Calculated properties

According to rVV10, MnCl2 (manganese dichloride) (P-3m1, no. 164) (remark: not the ground state) has a compression modulus of 26 GPa. Experiment gives MnCl2 (R-3m) a bulk modulus of 17.8 GPa.
According to PET-MAD-S 1.6 (machine-learned potential), NaAg4I5 (C2/m, no. 12) has a compression modulus of 30 GPa.
At the SevenNet-0 (machine-learned potential) level, WCo (P-6m2, no. 187) (same cell size and shape as WRu) shows a compression modulus of 89 GPa.
According to DFT-PBE, antiperovskite Ca3GeN has a compression modulus of 56 GPa.
At the PET-MAD-S 1.6 (machine-learned potential) level, K4ZnAs2 (R-3m, no. 166) shows a compression modulus of 17 GPa.
According to DFT-PBEsol, CsMgF3 (Pm-3m) has a compression modulus of 72 GPa.
According to PET-OMat-S (machine-learned potential), TaIrCoAl (P4mm, no. 99) has a compression modulus of 215 GPa.
At the DFT-PBE level, ZB indium monophosphide shows a compression modulus of 59 GPa. Experiment gives InP (F-43m) a bulk modulus of 72.7 GPa.
At the DFT-PBEsol level, ZrGeN2 (P4/mmm) shows a compression modulus of 198 GPa.
According to PET-MAD-S 1.6+D3(BJ) (machine-learned potential), MgI2 (magnesium diiodide) (R-3m, no. 166) has a compression modulus of 18 GPa.
At the PET-MAD-S 1.6 (machine-learned potential) level, MgGeN2 (magnesium germanium nitride) (P3m1, no. 156) shows a compression modulus of 137 GPa.
At the PET-OMat-S+D3(BJ) (machine-learned potential) level, KBaI3 (Pnma, no. 62) shows a compression modulus of 11 GPa.
At the PET-OMat-S (machine-learned potential) level, Sc2GaAlN4 (R3m, no. 160) shows a compression modulus of 203 GPa.
At the DFT-r2SCAN level, LuIn3 (Pm-3m, no. 221) shows a compression modulus of 62 GPa.
At the DFT-PBEsol level, C15 ZrFe2 (Fd-3m) shows a compression modulus of 175 GPa. As measured, it has a bulk modulus of 129 GPa (polycrystal, sound velocities).
According to SevenNet-0 (machine-learned potential), SnGeSi2O8 (Pm, no. 6) has a compression modulus of 245 GPa.